First-principles data

According to rev-vdW-DF2, monoclinic C<sub>16</sub>H<sub>28</sub>N<sub>2</sub>S<sub>2</sub>Zn in C2, No. 5 has a computed E<sub>g</sub> of 2.14 eV.
At the PBEsol level, trigonal MgSn<sub>2</sub>O<sub>3</sub> in P3m1, No. 156 shows a computed E<sub>g</sub> of 0.96 eV.
At the WC level, Cs6H2ClF3 in Cm shows a computed E<sub>g</sub> of 3.05 eV.
According to PBEsol, trigonal Na<sub>2</sub>SrO<sub>2</sub> in P-3m1, No. 164 has a computed E<sub>g</sub> of 2.68 eV.
According to HSE06, Ag3Pd5 in C2/m (C2/m order with 54% unlike pairs) has a computed E<sub>g</sub> of 0.00 eV.
At the HISS level, monoclinic Sc<sub>2</sub>IrNi<sub>2</sub>Pt in C2/c, No. 15 (+2.25% shear strain between [001] and [010]) shows a computed E<sub>g</sub> of 0.00 eV.
At the SG4 level, tetragonal LuPO<sub>4</sub> in I4<sub>1</sub>/a, No. 88 shows a computed E<sub>g</sub> of 5.81 eV. Experiment gives LuPO4 (I41/amd) an optical gap of 8.6 eV (host exciton creation energy).
At the LDA level, monoclinic Bi<sub>2</sub>ScSbTe<sub>6</sub> in Pm, No. 6 shows a computed E<sub>g</sub> of 0.46 eV.
According to HSE06, triclinic Mg<sub>2</sub>CuAs<sub>2</sub>O<sub>8</sub> in P-1, No. 2 has a computed E<sub>g</sub> of 4.10 eV.
According to SCAN+rVV10, monoclinic PdAuAg<sub>2</sub>Ga<sub>6</sub> in P2, No. 3 has a computed E<sub>g</sub> of 0.00 eV.
At the r2SCANh level, triclinic C<sub>16</sub>H<sub>8</sub>N<sub>2</sub> in P-1, No. 2 (at 1 GPa) shows a computed E<sub>g</sub> of 2.03 eV.
At the r2SCAN-L level, cubic HfO<sub>2</sub> shows a computed E<sub>g</sub> of 4.04 eV. In experiments on HfO2 (amorphous), the band gap is 5.7 eV (electron energy loss spectroscopy).
According to r2SCAN+rVV10, tetragonal Ta<sub>2</sub>Re in I4/mmm, No. 139 has a computed E<sub>g</sub> of 0.00 eV.
At the PBEsol level, monoclinic Rh<sub>2</sub>Pt<sub>5</sub> in C2/m, No. 12 (-1% uniaxial strain along [100]) shows a computed E<sub>g</sub> of 0.00 eV.
According to GW (G₀W₀@HSE06), rhombohedral Y<sub>2</sub>ScGaO<sub>6</sub> in R-3, No. 148 (on the lattice of Y2ScAlO6) has a computed E<sub>g</sub> of 6.98 eV.
According to AM05, cubic LaCu<sub>3</sub>O<sub>4</sub> in Pm-3n, No. 223 has a computed E<sub>g</sub> of 0.00 eV.